We ran r2SCAN+D3(BJ) on cyclododecasulfur (S) and found that its calculated band gap is 2.36 eV. Measurements on S (native sulfur, Fddd) find a band gap of 2.6 eV (approximate).

When SiSb (space group R3m) is calculated with r2SCAN+rVV10, the GH is 21.73 GPa, the E_VRH is 52.67 GPa, the elastic stiffness constant C11 is 112.3 GPa, the elastic stiffness constant C12 is 27.47 GPa and the elastic stiffness constant C13 is 10.89 GPa.

When Rh4PtNi (space group Pm) is calculated with DFT-PBEsol, the DOS within ~0.4 eV of EF is 1.710 states/eV per atom, the spin polarization P close to the Fermi level is -6.47 % and the maximum atom-resolved spin moment is 0.718 μB.

We ran TPSS on Ga2PAs (space group P-3m1) (on the lattice of Al2PAs) and found that its calculated band gap is 0.00 eV. As measured, unstrained GaP0.5As0.5 (alloy, F-43m) has a band gap of 2.05 eV.

We ran DFT (LDA) on MgRuCuZn (space group Pmmm) and found that its V/N is 13.2 Å³ per atom.

We ran DFT-PBEsol on Sc3Pt2In (space group P4/mmm) and found that its DOS within ~0.2 eV of EF is 0.703 states/eV per atom.

When MnPd2Al4 (space group R-3m) (spins alternating (10-10) planes) is calculated with DFT-r2SCAN, the DOS within ~0.4 eV of EF is 0.406 states/eV per atom and the maximum atom-resolved spin moment is 3.153 μB.

We ran DFT-r2SCAN on wurtzite ZnTe and found that its direction-averaged hole mass mh (harmonic mean) is 0.281 m0. Experimentally, ZnTe (phase not stated) has a hole mass of 0.6 m_e (weighted average).

When Zr3GeO8 (space group I-42m) (+0.8% uniaxial strain along [001]) is calculated with SCAN+rVV10, the calculated direct band gap is 4.787 eV.

We ran DFT-PBEsol on Ag5RhPt2 (space group P3m1) and found that its magnetic moment per atom is 0.02 μB per atom.

When TaNb3As4Se4 (space group C2) (at p = 10 GPa) is calculated with DFT-PBEsol, the calculated band gap is 0.00 eV.

We ran TASK on Ni4In (space group Imma) and found that its magnetic moment per atom is 0.32 μB per atom.

When PdNiCuSn (space group Pmmm) (shear strain of +3.6% between the [001] and [010] directions) is calculated with MACE-MPA-0 (machine-learned potential), the energy difference ΔE with respect to the unstrained lattice is 3.440 meV per atom and the τ is 2.114 GPa.

When Pt3AgZn2 (space group P4/mmm) is calculated with GAM, the V/N is 15.6 Å³ per atom.

We ran DFT-HSE06 on cubic SrSnO3 (space group Pm-3m) and found that its V/N is 13.4 Å³ per atom. In experiments on SrSnO3 (Pnma), the volume is 13.07 Å³/atom (diffraction).

When BaPd2Si (space group P6_3/mmc) is calculated with PET-OMAD-S (machine-learned potential), the GH is 21.19 GPa, the E_VRH is 57.49 GPa, the elastic stiffness constant C11 is 120.8 GPa, the elastic stiffness constant C12 is 65.02 GPa, the elastic stiffness constant C13 is 40.64 GPa and the elastic stiffness constant C33 is 85.56 GPa.

We ran DFT-HSE06 on Ag2HgSnS2Te2 (space group Fmm2) and found that its calculated direct band gap is 0.338 eV.

We ran DFT-HSE06 on Ga2AsSb (space group P3m1) and found that its V/N is 25.9 Å³ per atom.

We ran SOGGA on Ca2LaTaO6 (space group R-3) and found that its θD from elastic constants is 452.4 K.

We ran DFT-r2SCAN on V5Ge3 (space group P6_3/mcm) (-1.5% (0001) biaxial strain) (remark: doubtful) and found that its lattice constant a is 7.154 Å, its c-axis lattice parameter is 4.966 Å, its mass density is 7.131 g/cm³, its average nearest-neighbor distance ⟨dNN⟩ is 2.458 Å, its smallest first-neighbour distance of germanium is 2.450 Å and its largest Ge–ligand distance in the first coordination shell is 2.935 Å. In the lab, unstrained V5Ge3 (P63/mcm) shows a = 7.277, c = 4.963 Å (diffraction).

When cubic Nb3Sn (+2.4% uniaxial strain parallel to [001]) is calculated with DFT-HSE06, the DOS within ~0.2 eV of EF is 0.764 states/eV per atom, the energy difference ΔE with respect to the unstrained lattice is -5.369 meV per atom and the axial stress under uniaxial loading (tensile positive) is 2.118 GPa.

When Ti8NiCd3 (space group P4/mmm) is calculated with DFT-HSE06, the calculated band gap is 0.00 eV.

When Pt2NiZn (space group I4/mmm) (ferromagnetic (110) planes stacked antiferromagnetically) is calculated with DFT-HSE06, the magnetic moment per atom is 0.00 μB per atom.

We ran rev-vdW-DF2 on Sn3Se5Te (space group Cm) and found that its V/N is 26.4 Å³ per atom.